r2SCAN+D3(BJ) predicts that silicon dioxide in I-42d (+1% [110] uniaxial strain) has a calculated smallest direct gap of 6.636 eV. In experiments on unstrained SiO2 (P42/mnm), the optical gap is 8.75 eV (single crystal, 290 K, optical absorption threshold).